Simulation summary

DFT (r2SCAN) run on Cu1 Sr1 (P6_3/mmc) finished: share of sunlight that a flat surface absorbs = 34 %, plasmonic quality −ε1/ε2 at 633 nm = 1.45, reflectance at 633 nm = 70 %, contrast of the reflectance between polarisations at 633 nm = 22 points
r2SCAN+D4 run on Br3 Li6 N1 (Fm-3m) finished: volume = 17.8 Å³ per atom [observed: volume = 17.59 Å³/atom (diffraction)]
DFT (r2SCAN) run on KAlSiO4 (I-4) finished: electronic permittivity = 2.28, lowest optical vibration at Γ = 94 cm⁻¹, highest vibration at Γ, with the longitudinal shift = 1116 cm⁻¹, mean frequency of the polar vibrations = 158 cm⁻¹
DFT (r2SCAN) run on Al3 Pd5 (Pbam) finished: volume = 14.3 Å³ per atom
r2SCAN, from the optical spectrum run on Cl2 F1 Zr1 (Cmcm) finished: plasma energy of the free electrons = 2.57 eV
DFT (r2SCAN) run on K1 S2 Y1 (R-3m) finished: static permittivity = 10.9
r2SCAN+U run on Co1 F6 Li2 Na1 (R3) finished: net moment = 0.00 μB per atom
DFT (r2SCAN) run on LaNi2Ge (R-3m) finished: resistivity at 300 K = 19.2 μΩ cm